Crystal  Space group  System  Theory  Remark  Result  measured
zinc-blende InP  -  -  WC  -  hole mass (harmonic mean over directions) 0.108 m_e  hole mass = 0.64 m_e
zinc-blende ZnSe  -  -  mBJ  -  hole mass (harmonic mean over directions) 0.398 m_e  hole mass = 0.6 m_e (zincblende)
trigonal ScAgSe<sub>2</sub> (scandium silver selenide)  P-3m1, No. 164  (0001) biaxial strain, ε = -0.75%  PBEsol  -  hole mass (harmonic mean over directions) 0.232 m_e; energy relative to the unstrained cell 0.918 meV/atom; mean in-plane stress, positive in tension -0.901 GPa  -
CuAu-ordered Ga<sub>0.5</sub>Al<sub>0.5</sub>N  P-4m2, No. 115  (001) biaxial strain, ε = +0.8%  LAK  -  hole mass (harmonic mean over directions) 0.565 m_e; energy relative to the unstrained cell 0.819 meV/atom; mean in-plane stress, positive in tension 1.889 GPa  -
trigonal Pb<sub>2</sub>MgS<sub>2</sub>Se  P-3m1, No. 164  -  rev-vdW-DF2  -  hole mass (harmonic mean over directions) 0.227 m_e  -
cubic CdIn<sub>2</sub>S<sub>4</sub>  -  -  MS2  -  hole mass (harmonic mean over directions) 0.970 m_e  hole mass = 0.3 m_e
half-Heusler TiNiGe  F-43m  -  PBEsol  -  hole mass (harmonic mean over directions) 0.877 m_e; shear modulus (Hill average) 90.42 GPa; Young's modulus (Hill average) 228.3 GPa; elastic constant C11 263.9 GPa; elastic constant C12 108.3 GPa  -
tetragonal Rb<sub>2</sub>HgO<sub>2</sub> (rubidium mercury oxide)  I4/mmm, No. 139  using the Cs<sub>2</sub>HgO<sub>2</sub> cell parameters  PBEsol  doubtful  hole mass (harmonic mean over directions) 2.853 m_e  -
3C-GaP  -  (001) biaxial strain, ε = -2.25%  PBE+D3(BJ)  -  hole mass (harmonic mean over directions) 0.220 m_e  unstrained GaP (F-43m): hole mass = 0.6 m_e (weighted average)
zinc-blende CdTe  F-43m  +1% biaxial strain in the (001) plane  LDA  -  hole mass (harmonic mean over directions) 0.122 m_e; energy relative to the unstrained cell 0.811 meV/atom; mean in-plane stress, positive in tension 0.437 GPa  unstrained CdTe (F-43m): hole mass = 0.72 m_e
ScAl2N3  P3m1  -  PBEsol  -  hole mass (harmonic mean over directions) 1.758 m_e; shear modulus (Hill average) 60.66 GPa; Young's modulus (Hill average) 163.3 GPa; elastic constant C11 307.8 GPa; elastic constant C12 116.0 GPa  -
trigonal CaMg<sub>2</sub>SbAs  P-3m1, No. 164  2:2 superlattice  PBEsol  -  hole mass (harmonic mean over directions) 0.238 m_e; shear modulus (Hill average) 31.41 GPa; Young's modulus (Hill average) 77.07 GPa; elastic constant C11 90.54 GPa; elastic constant C12 32.56 GPa; elastic constant C13 25.43 GPa  -
tetragonal Bi<sub>2</sub>O<sub>2</sub>Se  I4/mmm, No. 139  +2.25% biaxial strain in (001), no Poisson relaxation  PW91  doubtful: the gap is so narrow that the bands may be inverted  hole mass (harmonic mean over directions) 0.498 m_e  unstrained Bi2O2Se (I4/mmm): hole mass = 0.3 m_e (single crystal, transverse, ARPES)
tetragonal PbTiO<sub>3</sub>  -  -  GLLB-SC  -  hole mass (harmonic mean over directions) 0.597 m_e  -
cubic Li<sub>8</sub>Se<sub>3</sub>O  Pm-3m, No. 221  -  LAK  doubtful  hole mass (harmonic mean over directions) 0.950 m_e  -
3C-SiC  -  uniaxial strain ∥ [110]: +2.4%  GFN1-xTB (tight binding)  -  hole mass (harmonic mean over directions) 0.733 m_e; energy relative to the unstrained cell 6.911 meV/atom; uniaxial stress, positive in tension 8.131 GPa  unstrained SiC (3C, F-43m): hole mass = 0.45 m_e
tetragonal In<sub>2</sub>GaN<sub>3</sub> (indium gallium nitride)  I4/mmm, No. 139  -  LDA  -  hole mass (harmonic mean over directions) 0.885 m_e  -
rock-salt SrTe  Fm-3m, No. 225  (110) biaxial strain, ε = +2.4%  PBE  -  hole mass (harmonic mean over directions) 0.354 m_e; energy relative to the unstrained cell 8.178 meV/atom; mean in-plane stress, positive in tension 1.421 GPa  -
trigonal ordered Mg<sub>0.5</sub>Zn<sub>0.5</sub>Se  P3m1, No. 156  -  PBEsol  -  hole mass (harmonic mean over directions) 0.334 m_e; shear modulus (Hill average) 18.99 GPa; Young's modulus (Hill average) 51.11 GPa; elastic constant C11 82.37 GPa; elastic constant C12 43.80 GPa  -
tetragonal BaO<sub>2</sub>  I4/mmm, No. 139  -  LDA  -  hole mass (harmonic mean over directions) 2.916 m_e  -
cubic BAs  -  under 2.5 GPa pressure  PBEsol  -  hole mass (harmonic mean over directions) 0.231 m_e  -
rock-salt AgCl  Fm-3m, No. 225  under 4 GPa pressure  LDA  -  hole mass (harmonic mean over directions) 0.538 m_e; shear modulus (Hill average) 8.47 GPa; Young's modulus (Hill average) 24.64 GPa; elastic constant C11 135.2 GPa; elastic constant C12 67.48 GPa  AgCl (Fm-3m) at ambient pressure: Young's modulus = 19.99 GPa (single crystal), C11 = 60.1 GPa (single crystal, 293 K, ultrasonic), C12 = 35.8 GPa (295 K); AgCl (face centered cubic, Fm-3m) at ambient pressure: shear modulus = 7.099 GPa
hexagonal BN  P-6m2, No. 187  -4.5% biaxial strain in (0001), no Poisson relaxation  non-SCC DFTB+LJ (tight binding)  doubtful  hole mass (harmonic mean over directions) 0.807 m_e  -
m-ZrO<sub>2</sub>  -  -  PBEsol  doubtful  hole mass (harmonic mean over directions) 2.684 m_e  -
NaCl-type SrSe  -  uniaxial strain ∥ [001]: +0.75%  PBEsol  -  hole mass (harmonic mean over directions) 0.405 m_e; shear modulus (Hill average) 28.91 GPa; Young's modulus (Hill average) 71.27 GPa; energy relative to the unstrained cell 0.488 meV/atom; uniaxial stress, positive in tension 0.738 GPa  -
cubic K<sub>4</sub>Cl<sub>3</sub>F  Pm-3m, No. 221  -  PBE  doubtful  hole mass (harmonic mean over directions) 5.927 m_e  -
rhombohedral ordered Sc<sub>0.5</sub>Al<sub>0.5</sub>N  R3m, No. 160  +1% [1-100] uniaxial strain, lateral dimensions fixed  PBEsol  doubtful  hole mass (harmonic mean over directions) 2.159 m_e  -
defect chalcopyrite HgGa<sub>2</sub>Te<sub>4</sub>  I-4, No. 82  -  r2SCAN+D3(BJ)  -  hole mass (harmonic mean over directions) 0.214 m_e  -
rhombohedral MgCN<sub>2</sub>  R-3m, No. 166  -  TPSS  -  hole mass (harmonic mean over directions) 1.186 m_e  -
Al3P2N  Cmc21  -  optB88-vdW  -  hole mass (harmonic mean over directions) 0.641 m_e  -
AlBP2  P-4m2  -  PBEsol  -  hole mass (harmonic mean over directions) 0.313 m_e; shear modulus (Hill average) 74.60 GPa; Young's modulus (Hill average) 184.2 GPa; elastic constant C11 223.4 GPa; elastic constant C12 32.63 GPa  -
rhombohedral BaCO<sub>3</sub>  R3m, No. 160  uniaxial strain ∥ [0001]: +3%  PBE  doubtful  hole mass (harmonic mean over directions) 2.401 m_e  -